crystal; space group; theory; result; lab value
CsTl3F4; R3m; r2SCAN; magnetic moment per atom 0.0 μ_B/atom; -
Ti2BeSi2; Immm; PBE; magnetic moment per atom 0.0 μ_B/atom; -
KMnP; P4/nmm; r²SCAN+rVV10; K_0 35 GPa; -
Li2CaMo2N4; R-3m; r2SCAN; volume 10 Å³ per atom; -
TaRuP; F-43m; r2SCAN; magnetic moment per atom 0.0 μ_B/atom; -
Re2OsC; P-3m1; r2SCAN; formation energy per atom -0.1 eV/atom; -
Zr2As; P63/mmc; r2SCAN; "largest atom-resolved magnetic moment 0.06 Bohr magnetons; μ_0M 0.06 T; absolute value of the spin polarization at E_F 46 %; E(lowest non-FM order) − E(FM) 3 meV per magnetic atom"; -
PbI2; P42/nmc; PBE; volume 44 Å³ per atom; PbI2 (R-3m): volume 41.84 Å³/atom (diffraction)
Rb2Te; P63/mmc; r²SCAN+rVV10; volume 41 Å³ per atom; -
La4O4Se3; C2/m; r²SCAN+D4; volumetric mass density 6.20 g cm⁻³; La4O4Se3 (Amm2): density 6.19 g/cm³ (single crystal, directly measured density)
TlInTe2; I-4m2; HSE06; calculated band gap 1.0 eV; TlInTe2 (I4/mcm): band gap 0.86 eV (indirect)
CeZr2Si2C; P4/mmm; PBE; magnetic moment per atom 0.0 μ_B/atom; -
Rb2PtAs2; Cmcm; r2SCAN; volume 33 Å³ per atom; -
Ca2PdN2; Cmc21; HSEsol; formation energy per atom -0.6 eV/atom; -
Sc3Mg4Ni2; I4/mmm; PBE; formation energy per atom -0.2 eV/atom; -
MnNb3O6; Immm; r2SCAN; formation energy per atom -2.5 eV/atom; -